First-principles data

When cubic Ga3 Y1 (Pm-3m) (-1% (001) biaxial strain) is calculated with PBEsol (remark: without LO-TO splitting), the highest Γ-point phonon frequency is 219 cm-1.
We ran LDA on tetragonal Cr1 Ir6 Zr1 (P4/mmm) and found that its electronic density of states near the Fermi level (within about 0.2 eV) is 0.657 states/eV per atom, its spin polarization ratio near the Fermi energy is 15.95 %, its Hill-averaged shear modulus G_H is 200.8 GPa, its Young's modulus E in the Hill approximation is 502.9 GPa, its elastic stiffness coefficient c11 is 604.2 GPa and its elastic stiffness coefficient c12 is 150.3 GPa.
When tetragonal Nb7 Si1 (I4/mmm) is calculated with r2SCAN, the average volume per atom is 17.4 A^3/atom.
We ran WC on hexagonal Ge1 Mn2 (P63/mmc) (+2.25% (0001) biaxial strain) and found that its net magnetization is 1.39 Bohr magnetons per atom.
When trigonal Ca1 Fe1 O6 Te1 (P312) (ferromagnetic alignment) is calculated with TASK, the maximum local spin moment is 3.546 Bohr magnetons.
We ran PBEsol+DMFT on tetragonal N2 Nb1 Ta3 Zr2 (P4mm) (-0.8% (001) biaxial strain) and found that its calculated electronic band gap is 0.00 eV.
We ran BEEF-vdW on NbPt (P2/m) (on the lattice of NbRh) and found that its electronic density of states near the Fermi level (within about 0.2 eV) is 0.655 states/eV per atom.
We ran PET-OMat-S (machine-learned potential) on orthorhombic Cd1 Pb1 Sn1 Te3 (Imm2) and found that its softest optical mode frequency at q = 0 (negative if unstable) is -39.85 cm-1.
We ran PET-OMat-S (machine-learned potential) on orthorhombic Fe5 Ge1 Mn6 (Immm) and found that its average volume per atom is 11.5 A^3/atom.
When tetragonal Ga1 Na3 Te4 (I-42m) is calculated with PET-OMat-S (machine-learned potential) (remark: doubtful: it relaxed to a cell whose proportions differ from the given one's by over 8%; without LO-TO splitting), the highest Γ-point phonon frequency is 202 cm-1.
We ran r2SCAN+D3(BJ) on trigonal Hf3 Se3 Sn1 Te5 (P3m1) (at 3 GPa) and found that its average volume per atom is 26.7 A^3/atom.
When In4Se5S3 (Cm) (Cm order with 52% unlike pairs) is calculated with vdW-DF2 (remark: doubtful: it includes the strain energy of another functional's geometry), the E_f is -0.30 eV per atom.
When orthorhombic Cs2 Hf1 Na2 S4 (C222) is calculated with HSE06, the calculated electronic band gap is 3.94 eV.
When tetragonal Br1 Co1 La1 Nb2 O7 (P4/mmm) is calculated with PBEsol+DMFT, the maximum long-time d-shell magnetic moment in the paramagnetic phase is 2.838 Bohr magnetons and the highest instantaneous on-site magnetic moment of the d electrons is 2.875 Bohr magnetons.
We ran PBEsol on rhombohedral As1 In5 Sb4 (R-3m) (at 6 GPa) and found that its electronic density of states near the Fermi level (within about 0.2 eV) is 0.564 states/eV per atom.
When tetragonal Co1 Pd3 (P4/nmm) (at the lattice parameters of CoNi3) is calculated with optB88-vdW, the electronic density of states near the Fermi level (within about 0.2 eV) is 1.202 states/eV per atom, the spin polarization ratio near the Fermi energy is -0.16 % and the maximum local spin moment is 1.353 Bohr magnetons. In experiments on unstrained Co1 Pd3 (phase not stated), the ordered moment is 2 μB (for Co, neutron diffraction).
When monoclinic Hf1 Se2 Te6 V2 Zr1 (Pm) is calculated with r2SCAN+rVV10 (remark: doubtful: it includes the strain energy of another functional's geometry), the E_f is -0.81 eV per atom.
When orthorhombic Cl1 I1 Sn1 (Pnma) (uniaxial strain ε = -0.5% along [010]) is calculated with r2SCAN+rVV10, the average volume per atom is 31.6 A^3/atom.
We ran PBEsol on CsBrF6 (R-3m) (remark: doubtful) and found that its average volume per atom is 18.8 A^3/atom. Experiment gives CsBrF6 (R-3) a volume of 17.48 Å³/atom (diffraction).
When orthorhombic F1 I1 Sn1 (Pnma) is calculated with optB88-vdW, the calculated minimum direct energy gap is 2.412 eV.
When Ti2Nb3CrN6 (P3m1) is calculated with HSE06, the electronic density of states near the Fermi level (within about 0.4 eV) is 0.320 states/eV per atom, the spin polarization ratio near the Fermi energy is -5.54 % and the maximum local spin moment is 2.431 Bohr magnetons.
We ran rVV10 on triclinic Hf1 S2 Se1 Te3 Zr2 (P1) (Cm chemical order, 31% hetero-pairs) and found that its electronic density of states near the Fermi level (within about 0.4 eV) is 0.234 states/eV per atom and its E_rel (reference: Cm ordering, 44% unlike pairs) is 2.753 meV/atom.
We ran SevenNet-l3i5 (machine-learned potential) on orthorhombic Mn4 S1 Se2 Te1 (Pmm2) (at 2 GPa) and found that its average volume per atom is 25.5 A^3/atom.
We ran DD-r2SCANH on Ba3WO6 (Fm-3m) (at 15 GPa) and found that its calculated electronic band gap is 4.71 eV.
We ran SOGGA on tetragonal Ba1 La1 Pt1 (P4/nmm) (remark: without LO-TO splitting) and found that its highest Γ-point phonon frequency is 132 cm-1.
We ran HSE06 on NaSbO2 (C2/c) (remark: doubtful: it relaxed to a cell whose proportions differ from the given one's by over 8%) and found that its electron effective mass is 0.45 m_0.
We ran PBEsol on HgGeSe (Pmn21) (+3.6% biaxial strain in the (001) plane) and found that its average in-plane normal stress (+ tensile, − compressive) is 1.820 GPa.
When tetragonal Ag1 Tl5 (P4/mmm) is calculated with PBEsol, the bulk elastic modulus is 40 GPa.
When tetragonal Au1 Cu11 In2 Sc2 (I4/mmm) is calculated with PBEsol, the E_f is -0.10 eV per atom.
When tetragonal Ag1 As1 Ca1 S4 (I-4) is calculated with MVS (remark: doubtful), the hole effective mass (harmonic mean over directions) is 3.492 m_0.
When trigonal Hf2 S2 Se4 V1 (P-3m1) (uniaxial strain ε = -0.8% along [0001]) is calculated with r2SCAN+rVV10, the average volume per atom is 22.6 A^3/atom.
When TiRh4Al5 (P4/mmm) (-2.25% biaxial strain in the (001) plane, other dimensions held) is calculated with MS-B86bl, the calculated electronic band gap is 0.00 eV.